Task: estimate the rev-vdW-DF2 result for trigonal Mo₃S₄Se₄Ta [P3m1].
Answer: lattice constant a 3.270 Å, lattice constant c 25.26 Å, density 6.480 g/cm³, mean distance to the nearest neighbour 2.493 Å, shortest distance from Ta to its first shell of neighbours 2.571 Å and longest distance from Ta to its first shell of neighbours 2.573 Å

Task: estimate the mBJ result for monoclinic AlGaP₂ [Cm].
Answer: hole mass (harmonic mean over directions) 0.424 m_e

Task: estimate the PBEsol result for orthorhombic PbS₄Sc₂ [Pnma] (ε_biax = +1.2% in the (001) plane).
Answer: calculated smallest direct gap 1.577 eV

Q: What does LDA give for orthorhombic MgN₂Si [Pna2₁] (strained +6.75% in shear between [010] and [001])?
A: The hole mass (harmonic mean over directions) is 1.361 m_e, the energy relative to the unstrained cell is 18.57 meV/atom and the shear stress is 8.417 GPa.

Q: What does r2SCAN give for BaMgSe2O7 [Ama2]?
A: The electron effective mass is 0.80 electron masses.

Task: estimate the PET-OMAD-S (machine-learned potential) result for Zn4SiGe3N8 [P1] (+1.2% uniaxial strain along [010]).
Answer: energy relative to the unstrained cell 0.971 meV/atom and uniaxial stress, positive in tension 2.229 GPa

Experimentally, Al2GaN3 (alloy, P63mc) has a band gap of 4.87 eV (film, optical transmittance and reflectance).
Task: estimate the HSE06@PBE result for monoclinic Al₂GaN₃ [Cm] (ε_biax = +0.75% in the (010) plane).
Answer: calculated smallest direct gap 4.635 eV

Q: What does PBE give for quartz-type GeO₂ (ε_biax = -1.2% in the (0001) plane)?
A: The energy relative to the unstrained cell is 0.925 meV/atom and the mean in-plane stress, positive in tension is -0.891 GPa.

Q: What does PBEsol give for In2CTe [R3m] (-2% biaxial strain in the (0001) plane)?
A: The density of states within about 0.2 eV of the Fermi level is 0.038 states/eV per atom, the energy relative to the unstrained cell is 9.201 meV/atom and the mean in-plane stress, positive in tension is -3.070 GPa.

Q: What does PBE give for monoclinic AlCu₂In [P2/m]?
A: The mean distance from the In site to its 12 nearest neighbours is 2.861 Å.

In experiments on LuO4Ta (P2/c) at ambient pressure, the volume is 11.92 Å³/atom (diffraction).
Q: What does PET-OMAD-S (machine-learned potential) give for tetragonal LuO₄Ta [P4̄m2] (under 20 GPa) (remark: doubtful)?
A: The volume is 10.0 Å³ per atom.

Task: estimate the rev-vdW-DF2 result for L12 Pt3Zn [Pm-3m].
Answer: lowest optical phonon at the zone centre (negative if imaginary) 107.6 cm⁻¹

When GeTe (R3m) is measured, the shear modulus is 23.4 GPa (ultrasonic pulse-echo time of flight), the Young's modulus is 50.9 GPa (resonant ultrasound spectroscopy at room temperature), the Poisson's ratio is 0.27 (resonant ultrasound spectroscopy at room temperature) and the longitudinal speed of sound is 3.3 km/s (polycrystal, resonant ultrasound spectroscopy).
Q: What does PBE give for rock salt GeTe?
A: The shear modulus (Hill average) is 41.72 GPa, the Young's modulus (Hill average) is 97.72 GPa, the energy relative to the R3m structure is 19.64 meV/atom, the Poisson's ratio (Hill average) is 0.171 and the longitudinal speed of sound in a polycrystal is 4.131 km/s.

Task: estimate the PBEsol result for tetragonal Ba₂InO₆V [P4/mmm].
Answer: lowest optical phonon at the zone centre (negative if imaginary) -441.6 cm⁻¹

Task: estimate the PBE result for cubic S₂Zr [Fm3̄m] (remark: doubtful).
Answer: density of states within about 0.2 eV of the Fermi level 0.146 states/eV per atom

Q: What does revPBE give for alpha-GeS (ε_biax = -1.2% in the (100) plane)?
A: The electron effective mass is 0.25 electron masses.

Task: estimate the PBEsol result for tetragonal Lu₂Pd₂Si [P4/mbm].
Answer: density of states within about 0.2 eV of the Fermi level 0.490 states/eV per atom

Task: estimate the rSCAN result for monoclinic Cu₂In₂SSe₃ [C2] (remark: doubtful: the gap is so narrow that the bands may be inverted).
Answer: electron effective mass 0.04 electron masses

Q: What does PBEsol give for orthorhombic BeCd₂SSe₂ [Imm2] (remark: doubtful: it includes the strain energy of another functional's geometry)?
A: The formation energy is -0.63 eV per atom.

Q: What does PBE give for tetragonal H₄Li₂Pd [I4/mmm] (ε_biax = +1.5% in the (001) plane)?
A: The lowest optical phonon at the zone centre (negative if imaginary) is 192.3 cm⁻¹ and the mean electronic relative permittivity is 4.690.

Q: What does vdW-DF-cx give for SrLaGaO4 [I4mm] (+1.5% biaxial strain in the (110) plane)?
A: The volume is 13.6 Å³ per atom.

Q: What does PBEsol give for CuAu-type GaInP₂?
A: The volume is 22.6 Å³ per atom.

Q: What does PET-OMAD-S (machine-learned potential) give for monoclinic AlAs₄In₄P [Cm]?
A: The lowest optical phonon at the zone centre (negative if imaginary) is 46.15 cm⁻¹.

Task: estimate the PBE+rVV10L result for monoclinic Co₄Ge₃Si [Cm].
Answer: density of states within about 0.2 eV of the Fermi level 0.518 states/eV per atom

Q: What does PET-MAD-S 1.6 (machine-learned potential) give for orthorhombic HfO₆Ti₂ [C222] (under 4 GPa)?
A: The volume is 20.1 Å³ per atom.

Q: What does PBE give for monoclinic AgAsAuK₄Sb [Cm] (ε_biax = +1.5% in the (001) plane)?
A: The hole mass (harmonic mean over directions) is 1.452 m_e.

Q: What does PBEsol give for trigonal Ba₂S₆TiV [P3̄m1] (uniaxial [112̄0] strain of +0.75%)?
A: The lattice constant a is 6.659 Å, the lattice constant c is 5.570 Å, the density is 4.370 g/cm³, the mean distance to the nearest neighbour is 2.561 Å, the shortest distance from Ba to its first shell of neighbours is 3.325 Å and the longest distance from Ba to its first shell of neighbours is 3.431 Å.

Task: estimate the PET-OMAD-S (machine-learned potential) result for tetragonal C₃NbTa₂ [I4/mmm] (strained +4.5% in shear between [100] and [001]).
Answer: energy relative to the unstrained cell 7.582 meV/atom and shear stress 4.973 GPa

Task: estimate the SevenNet-l3i5 (machine-learned potential) result for orthorhombic AlCu₆Ge [Pmm2] (remark: without LO-TO splitting).
Answer: highest zone-center phonon 281 cm⁻¹

Task: estimate the MACE-MPA-0 (machine-learned potential) result for monoclinic Si₄Ti₂W₃ [C2/m].
Answer: bulk modulus 216 GPa

Task: estimate the LDA result for trigonal SiSn [P3m1].
Answer: lowest optical phonon at the zone centre (negative if imaginary) 50.69 cm⁻¹

Task: estimate the HSE06@PBE result for BeCdNCl [P3m1] (at 20 GPa).
Answer: calculated smallest direct gap 1.683 eV